Calculated properties

At the HSE06@PBE level, MgCdW$_{2}$O$_{8}$ [P2, no. 3] (+2.4% [001] uniaxial strain) shows a calculated smallest direct gap of 4.904 eV.

At the r2SCAN+SOC level, Ba3Au2 [R-3] (-2% biaxial strain in the (0001) plane) shows a N(E) within ~0.4 eV of E$_{F}$ of 0.824 states/eV per atom.

At the DFT-PBEsol level, NaCl-type indium(II) telluride (-3.6% biaxial strain parallel to (001), zero out-of-plane strain) (remark: without LO-TO splitting) shows a top zone-centre optical mode of 126 cm⁻¹.

At the vdW-DF-cx level, Zr$_{2}$HfO$_{6}$ [I4/mmm, no. 139] (P = 3 GPa) shows a mean atomic volume of 11 Å3/atom.

At the DFT-PBEsol level, cubic perovskite lead(II) titanate (Pmmm initial structure) shows a formation energy of -2.4 eV/atom. Experimentally, PbTiO3 (P4mm) has a formation enthalpy of -1191 kJ/mol (single crystal, 298 K, Knudsen effusion mass spectrometry with DSC heat capacities).

At the DFT-PBE level, Sr2ZrRuO6 [I4/m] (-2.4% biaxial strain in the (100) plane, other dimensions held) shows a N(E) within ~0.2 eV of E$_{F}$ of 0.257 states/eV per atom, a spin polarisation near the Fermi level of -98.14 %, a largest local spin magnetic moment μ$_{spin}$ of 1.059 μ_B and a mean biaxial stress (tension positive) of -10.60 GPa.

At the HSE06@PBE level, KCaZrTaO$_{6}$ [F$\bar{4}$3m, no. 216] (P = 6 GPa) shows a calculated smallest direct gap of 4.673 eV.

According to DFT-PBE, Cd$_{6}$HgTe$_{7}$ [R3m, no. 160] (-3% [0001] uniaxial strain) has a length of lattice vector a of 4.733 angstrom, a unit-cell edge length c of 77.97 angstrom, a calculated density of 5.824 g/cm3, a ⟨d$_{NN}$⟩ of 2.845 angstrom, a shortest Te nearest-neighbour distance of 2.841 angstrom and a distance from Te to its farthest first-shell neighbor of 2.872 angstrom.

At the DFT-PBE level, SrAgOF [P4/nmm, no. 129] shows a mean atomic volume of 16 Å3/atom.

At the LAK level, tetragonal barium metatitanate (-3% isotropic strain within the (100) plane) shows a mean atomic volume of 13 Å3/atom. In experiments on unstrained BaTiO3 (P4mm), the volume is 12.81 Å³/atom (298 K, diffraction).

At the MACE-MPA-0 (machine-learned potential) level, MnSbO$_{3}$ [R3m, no. 160] shows a compression modulus of 81 GPa.

According to DFT-r2SCAN, a sheet of Bi5SbSeTe8 has a VBM depth below vacuum of 5.5 eV.

At the PET-MAD-S 1.6 (machine-learned potential) level, GaB$_{5}$N$_{5}$P [P3m1, no. 156] (remark: doubtful: it includes the strain energy of another functional's geometry) shows a formation energy of -0.5 eV/atom.

At the DFT-PBEsol level, HfZrSi$_{2}$O$_{8}$ [I$\bar{4}$m2, no. 119] (+1% isotropic strain within the (110) plane) shows a calculated VBM–CBM gap of 4.4 eV.

At the DFT-PBEsol level, MnP-type nickel monogermanide (+1% isotropic strain within the (001) plane) shows a distance from Ni to its farthest first-shell neighbor of 2.777 angstrom and a strain perpendicular to the (001) plane of -1.165 %.

According to PET-OMAD-S (machine-learned potential), LaIrP [I4$_{1}$md, no. 109] (-1.5% isotropic strain within the (110) plane) has a mean atomic volume of 20 Å3/atom.

At the PET-MAD-S 1.6 (machine-learned potential) level, Al3GaO6 [Cm] shows a mean atomic volume of 10 Å3/atom.

According to DFT-PBE, RbAlSiO$_{4}$ [P6$_{3}$, no. 173] has an electron effective mass m* of 0.46 m_e.

According to DFT-PBEsol, Pd2Cd [P63/mmc] has a mean atomic volume of 17 Å3/atom.

At the DFT-PBE level, zinc blende ZnS (+1.5% isotropic strain within the (001) plane) shows a mean atomic volume of 20 Å3/atom. In experiments on unstrained ZnS (F-43m), the volume is 19.09 Å³/atom (diffraction).

At the DFT-PBEsol level, rutile titanium(IV) oxide shows a calculated smallest direct gap of 1.863 eV. Measurements on it find a smallest direct gap of 3.2 eV (rutile).

At the GW (G₀W₀@LDA) level, zinc blende aluminum monophosphide [F$\bar{4}$3m, no. 216] shows a calculated smallest direct gap of 3.973 eV. When it is measured, the smallest direct gap is 3.55 eV (300 K).

At the DFT-PBE level, Ca$_{2}$CrReO$_{6}$ [Fm$\bar{3}$m, no. 225] (remark: doubtful) shows a magnetic moment per atom of 0.1 Bohr magnetons per atom.

According to DFT-PBEsol, Ga$_{3}$As$_{2}$Sb [Imm2, no. 44] (-3% biaxial strain parallel to (100), zero out-of-plane strain) (remark: without LO-TO splitting) has a top zone-centre optical mode of 291 cm⁻¹.

According to MACE-MPA-0+D3(BJ) (machine-learned potential), Sc4AlN5 [R-3m] has a mean atomic volume of 11 Å3/atom.

According to DFT-HSE06, PbTiO2S [P4/mmm] has a calculated VBM–CBM gap of 0.7 eV.

At the DFT-PBE level, diniobium pentoxide [Pmmn, no. 59] (+1.2% isotropic strain within the (001) plane) (remark: doubtful) shows a total energy per atom referenced to zero strain of 4.763 meV atom⁻¹.

According to DFT-PBE, Cs3LuCl3Br3 [R3m] (at 1.5 GPa) has an electron effective mass m* of 0.39 m_e.

According to DFT-PBE, Li$_{2}$AuGe [F$\bar{4}$3m, no. 216] has a N(E) within ~0.2 eV of E$_{F}$ of 0.255 states/eV per atom and an avg. Fermi velocity v$_{F}$ of 9.765 10⁵ m/s.

At the DFT-PBE level, Ag4Br3Cl [Pm-3m] (on the lattice of Na4Br3Cl) shows a ⟨d$_{NN}$⟩ of 2.983 angstrom and a mean distance between the silver site and the 6 closest atoms of 2.983 angstrom.

According to SevenNet-l3i5 (machine-learned potential), Co$_{2}$PtNi$_{2}$ [R3m, no. 160] has a mean atomic volume of 12 Å3/atom.

According to revPBE, TaNbRu$_{2}$ [P4/mmm, no. 123] has a mean atomic volume of 16 Å3/atom.